DFT results

crystal  symmetry  functional  volume [Å^3/atom]  lab value
rhombohedral BaLi$_{4}$Te$_{3}$  R$\bar{3}$m, no. 166  r²SCAN  28.5  -
InCl  P63/mmc  PBE  41.2  InCl (P213): volume = 29.56 Å³/atom (diffraction)
monoclinic MoTaO$_{4}$  P2/c, no. 13  r2SCAN+rVV10  11.6  -
B2 WTa  -  PBE  17.0  -